- monoclinic Al2CaO4 (P2_1/c): r²SCANh theoretical band gap Eg 6.14 eV
- chalcopyrite AlAgTe2: HSEsol theoretical band gap Eg 2.09 eV [expt.: band gap 2.35 eV (chalcopyrite)]
- cubic Al2Pd (Fm-3m): r2SCAN theoretical band gap Eg 0.00 eV
- tetragonal GaZn2AgSe4 (I-42m): HSE06 theoretical band gap Eg 1.89 eV
- Sr4Sn3O10 (I4/mmm): r²SCAN+rVV10 theoretical band gap Eg 2.76 eV
- triclinic KSbSe2 (P-1): HSE06 theoretical band gap Eg 2.09 eV
- monoclinic Mo2YSbO9 (C2/c): HSE06 theoretical band gap Eg 4.17 eV
- monoclinic Lu2O4 (C2/m): HSE06 theoretical band gap Eg 5.93 eV
- CaV4O6 (Cmcm): r2SCAN theoretical band gap Eg 0.07 eV
- 2H delafossite CuYO2: r²SCAN+rVV10 theoretical band gap Eg 2.93 eV [expt.: CuYO2 (phase not stated): optical gap 3.5 eV]
- orthorhombic CdAsP (Pna2_1): HSE06 theoretical band gap Eg 1.97 eV
- monoclinic AlYSe3 (Pm): HSE06 theoretical band gap Eg 2.49 eV
- cubic Zr3PbO4F6 (Fm-3m): HSE06 theoretical band gap Eg 4.10 eV
- cubic Zn2Ge3O8 (P4_332): r²SCAN0 theoretical band gap Eg 5.99 eV
- CaY2BeO5 (Pna21): DD-RSH-CAM with spin-orbit coupling theoretical band gap Eg 7.07 eV
- orthorhombic ordered CdSe0.25S0.75 (Pmn2_1): HSE06 theoretical band gap Eg 2.01 eV
- triclinic Nb4AgKP2S20 (P1): HSEsol theoretical band gap Eg 2.29 eV
- monoclinic W3Bi2O12 (P2_1/c), start: r²SCAN: GW (G₀W₀@r²SCAN) theoretical band gap Eg 4.97 eV
- rhombohedral Al3Co4Ti (R-3m): r2SCAN theoretical band gap Eg 0.00 eV
- orthorhombic ordered Hg0.25Cd0.75O (Pmn2_1): HSE06 theoretical band gap Eg 0.60 eV
- α-AlLi3H6: HSE06 theoretical band gap Eg 4.70 eV
- tetragonal BeZn4S5 (I-4m2): HSE06 theoretical band gap Eg 3.76 eV
- LiHf3Se6 (P-3m1): r²SCAN+rVV10 theoretical band gap Eg 0.00 eV
- monoclinic Al9Fe3Ca (C2/m): r2SCAN theoretical band gap Eg 0.00 eV
- β-PbTeO3: HSE06 theoretical band gap Eg 3.73 eV
- CuPt-ordered Ga2AsP (R3m): HSE06+D3 theoretical band gap Eg 1.97 eV [expt.: Ga2AsP (alloy, F-43m): band gap 2.0 eV (300 K)]
- triclinic Nb2Sr2O7 (P-1): HSE06 theoretical band gap Eg 5.00 eV [expt.: Nb2Sr2O7 (layered perovskite, Cmc21): band gap 3.9 eV]
- cubic ordered Mg0.25Zn0.75S (P-43m): G0W0 with spin-orbit coupling theoretical band gap Eg 4.00 eV [expt.: Mg0.25Zn0.75S (alloy, P63mc): band gap 3.95 eV (film, 300 K, optical transmission)]
- tetragonal InRbTe2 (I4/mcm): HSE06+D3 theoretical band gap Eg 1.83 eV
- cubic Pd4Rb3F12 (Im-3m): r2SCAN theoretical band gap Eg 0.00 eV
- Hf2ZrN4 (Cmcm): HSE06 theoretical band gap Eg 0.71 eV
- Mg4SiS6 (Cc): HSE06 theoretical band gap Eg 3.81 eV